DFT results

[PET-OMat-S (machine-learned potential)] cubic perovskite barium titanate, +0.75% shear strain between [001] and [110]: E_strained − E_unstrained = 0.285 meV per atom, stress in shear = 0.907 GPa
[WC] InGaS2, sheet, +2% biaxial strain in its plane: conduction-band effective mass = 0.21 m_0
[PBE+U] CaMnO2 (space group C2/m), -2.4% biaxial strain in the (001) plane: highest spin magnetic moment among all atomic sites = 4.287 Bohr magnetons
[PET-MAD-S 1.6 (machine-learned potential)] double perovskite barium calcium tungstate (space group Fm-3m, no. 225), +1.6% biaxial strain in the (001) plane, other dimensions held: E_strained − E_unstrained = 6.588 meV per atom, average in-plane normal stress (+ tensile, − compressive) = 4.319 GPa
[LAK] ordered HgS₀.₅Se₀.₅ (space group P3m1, no. 156) (remark: doubtful: it includes the strain energy of another functional's geometry): formation energy per atom = -0.03 eV per atom
[RPBE] TiInN₂ (titanium indium nitride) (space group P4/mmm, no. 123): formation energy per atom = -0.41 eV per atom
[PET-OMat-S (machine-learned potential)] Cu₂InSn intermetallic (space group P4/mmm, no. 123) (remark: doubtful: it relaxed to a cell whose proportions differ from the given one's by over 8%): elastic stiffness constant C11 = 76.95 GPa, elastic stiffness constant C12 = 62.88 GPa, elastic stiffness constant C13 = 61.07 GPa, elastic stiffness constant C33 = 92.54 GPa, elastic stiffness constant C44 = -8.33 GPa
[DFT (PBEsol)] Bi₃Sb₅ (bismuth antimonide) (space group R3m, no. 160): volume per atom = 31.8 Å3/atom
[DFT (PBEsol)] Sr₂PbZrO₆ (strontium lead zirconium oxide) (space group P4/mmm, no. 123): conduction-band effective mass = 0.23 m_0
[HSEsol] rutile chromium dioxide (space group P4₂/mnm, no. 136), started as rutile: calculated energy band gap = 0.00 eV
[r2SCAN meta-GGA] In4NP2Sb (space group P-4m2): cell parameter a = 4.154 Å, c = 11.46 Å, mass density = 5.513 g/cm^3, average nearest-neighbor distance = 2.478 Å
[SCAN] ScGeSbTe₄ (space group F222, no. 22), F222 order: calculated energy band gap = 0.00 eV
[HSE06@PBE] GaTe (gallium telluride), 2D slab, +4% uniaxial strain in its plane, at right angles to a shortest lattice vector: calculated Eg^dir = 2.331 eV
[DFT (PBEsol)] Ti₂Nb₃VN₆ (titanium niobium vanadium nitride) (space group P3m1, no. 156), +3% biaxial strain in the (0001) plane: (0001) out-of-plane strain = -3.067 %
[rSCAN] Sc₃BiSe₃Te₃, 2D slab: formation energy per atom = -1.29 eV per atom
[DFT (PBEsol)] ordered Sn₀.₁₂₅Si₀.₈₇₅C (space group Cm, no. 8), +1% biaxial strain in the (001) plane, other dimensions held: directional harmonic mean hole mass ⟨1/mh*⟩⁻¹ = 0.648 m_0, E_strained − E_unstrained = 3.549 meV per atom, average in-plane normal stress (+ tensile, − compressive) = 5.190 GPa
[revTPSS] SnPbGe2 (space group R3m): volume per atom = 30.6 Å3/atom
[DFT (PBEsol)] IrPtSi₂ (iridium platinum silicide) (space group Pmm2, no. 25) (remark: without LO-TO splitting): maximum zone-center phonon frequency (no LO-TO splitting) = 385 1/cm
[PET-OMat-S (machine-learned potential)] ZrMoN₂ (zirconium molybdenum nitride) (space group P-3m1, no. 164), -1% uniaxial strain along [0001]: volume per atom = 11.2 Å3/atom
[DFT (PBEsol)] CaRuO₃ (calcium ruthenium trioxide) (space group Pnma, no. 62), -1.6% uniaxial strain along [100]: cell parameter a = 5.447 Å, b = 7.620 Å, c = 5.327 Å, mass density = 5.682 g/cm^3, average nearest-neighbor distance = 2.034 Å, min. Ca–1NN distance = 2.267 Å; vs experiment: CaRuO3 (Pnma): a = 5.528, b = 7.663, c = 5.359 Å (powder, X-ray diffraction, on the paper's own axes)
[rev-vdW-DF2] Ga₂AsBr (space group R3m, no. 160), -1% biaxial strain in the (0001) plane: cell parameter a = 4.004 Å, c = 24.10 Å, mass density = 4.381 g/cm^3, average nearest-neighbor distance = 2.554 Å, min. Br–1NN distance = 2.754 Å, distance from Br to its farthest first-shell neighbor = 2.754 Å
[DFT (PBE)] MnBaSTe (space group Pmm2, no. 25): magnetic moment = 1.24 μ_B/atom
[LAK] DyFeNi₄ intermetallic (space group P-6m2, no. 187): density of states within about 0.2 eV of the Fermi energy = 1.411 states/eV per atom, spin polarization near the Fermi level = -79.28 %, highest spin magnetic moment among all atomic sites = 4.406 Bohr magnetons
[CHGNet 0.3.0 (machine-learned potential)] AgPd₂FeO₄ (silver palladium iron oxide) (space group C2/m, no. 12): lowest zone-centre optic mode frequency (negative when imaginary) = 50.02 1/cm